DFT results

## Ag$_2$Nb$_3$S$_6$Te (space group Amm2, orthorhombic), biaxial ε$_∥$ = -1.5%, (001) plane
DFT-r2SCAN results
cell volume per atom: 19.3 Å^3/atom

## SnC$_2$O$_6$ (space group C222, orthorhombic), under an applied pressure of 2.5 GPa
DFT-r2SCAN results
cell volume per atom: 10.1 Å^3/atom

## ordered HgSe$_{0.4}$Te$_{0.6}$ (space group Cm, monoclinic)
Stillinger-Weber (force field) results
cell volume per atom: 31.4 Å^3/atom

## anatase-type tin(IV) oxide
DFT-PBEsol results
cell volume per atom: 13.8 Å^3/atom
experiment: SnO2 (P42/mnm): volume = 11.91 Å³/atom (diffraction)

## Gd$_2$SeP (space group R$\bar{3}$m, rhombohedral), biaxial ε$_∥$ = +1.5%, (0001) plane
PET-OMat-S (machine-learned potential) results
cell volume per atom: 24.7 Å^3/atom

## NiTiF6 (space group Fm-3m)
PBE+U results
cell volume per atom: 15.1 Å^3/atom

## W$_6$Mo (space group Fmmm, orthorhombic), biaxial ε$_∥$ = +1%, (010) plane
EAM (force field) results
cell volume per atom: 16.0 Å^3/atom

## Pd$_2$AuAg (space group C2/m, monoclinic)
PET-OMat-S (machine-learned potential) results
cell volume per atom: 16.5 Å^3/atom

## TiSi3O8 (space group Fmm2)
SevenNet-l3i5 (machine-learned potential) results
cell volume per atom: 19.7 Å^3/atom

## CrMn$_2$GaN (space group P4/mmm, tetragonal), biaxial ε$_∥$ = -1%, (001) plane
DFT (LDA) results
cell volume per atom: 10.1 Å^3/atom

## ordered In$_{0.5}$Al$_{0.5}$Sb (space group R3m, rhombohedral)
CHGNet 0.3.0 (machine-learned potential) results
cell volume per atom: 33.2 Å^3/atom

## lutetium nickel borocarbide (space group I4/mmm, tetragonal)
MACE-MPA-0 (machine-learned potential) results
cell volume per atom: 10.5 Å^3/atom

## ordered Hg$_{0.75}$Zn$_{0.25}$Se$_{0.25}$Te$_{0.75}$ (space group R3m, rhombohedral)
AM05 results
cell volume per atom: 31.1 Å^3/atom

## CaInAs (space group P6$_3$/mmc, hexagonal)
DFT (LDA) results
cell volume per atom: 23.8 Å^3/atom

## NbSnC2 (space group R3m)
PET-OMAD-S (machine-learned potential) results
cell volume per atom: 15.0 Å^3/atom

## Sn$_2$GaNbO$_6$ (space group P4/mmm, tetragonal)
DFT-PBE results
cell volume per atom: 12.8 Å^3/atom

## CoNiGe$_2$ (space group Pmc2$_1$, orthorhombic)
PET-OMat-S (machine-learned potential) results
cell volume per atom: 13.4 Å^3/atom

## Cd2SnS2Te (space group Imm2)
AM05 results
cell volume per atom: 23.7 Å^3/atom

## ordered Mg$_{0.5}$Cd$_{0.5}$Te (space group I$\bar{4}$2d, tetragonal)
r²SCAN+rVV10 results
cell volume per atom: 34.0 Å^3/atom

## RuPdNi$_2$Ge$_4$ (space group Pm, monoclinic)
DFT-PBE results
cell volume per atom: 15.0 Å^3/atom

## Sc$_4$InBN$_6$ (space group P3m1, trigonal)
MACE-MPA-0 (machine-learned potential) results
cell volume per atom: 13.5 Å^3/atom

## Cd2SnZnO4 (space group Pmm2), -1.5% uniaxial strain along [001]
DFT (LDA) results
cell volume per atom: 14.9 Å^3/atom

## NaHgSc$_2$Te$_4$ (space group P4/mmm, tetragonal)
AM05 results
cell volume per atom: 27.0 Å^3/atom

## germanium(IV) oxide (space group P4$_1$2$_1$2, tetragonal), under an applied pressure of 4 GPa
PET-OMat-S (machine-learned potential) results
cell volume per atom: 13.5 Å^3/atom
experiment: GeO2 (P42/mnm) at ambient pressure: volume = 9.26 Å³/atom (diffraction)

## Rb2PtS2 (space group Immm), +3% biaxial strain in the (001) plane
DFT-PBE results
cell volume per atom: 28.5 Å^3/atom
experiment: unstrained Rb2PtS2 (Immm): volume = 26.33 Å³/atom (diffraction)

## NbWMo$_2$S$_8$ (space group P$\bar{6}$m2, hexagonal), under an applied pressure of 1 GPa
r²SCAN+rVV10+SOC results
cell volume per atom: 18.0 Å^3/atom

## W$_3$ReO$_{12}$ (space group Amm2, orthorhombic)
DFT-PBE results
cell volume per atom: 14.1 Å^3/atom

## Zn3S2Se (space group P3m1)
DFT-r2SCAN results
cell volume per atom: 20.6 Å^3/atom

## Li2BiNbO6 (space group R-3)
PET-OMAD-S (machine-learned potential) results
cell volume per atom: 11.2 Å^3/atom

## ordered Al$_{0.625}$In$_{0.375}$P$_{0.25}$As$_{0.25}$Sb$_{0.5}$ (space group Cm, monoclinic), biaxial ε$_∥$ = +0.8%, (010) plane
DFT-PBEsol results
cell volume per atom: 27.3 Å^3/atom

## ordered PtGe$_{0.25}$Si$_{0.75}$ (space group Cmc2$_1$, orthorhombic), biaxial ε$_∥$ = +1%, (001) plane
PET-OMAD-S (machine-learned potential) results
cell volume per atom: 15.3 Å^3/atom

## GeSi$_2$O$_6$ (space group C222, orthorhombic), biaxial ε$_∥$ = -3%, (001) plane
rigid-ion Morse (force field) results
cell volume per atom: 14.5 Å^3/atom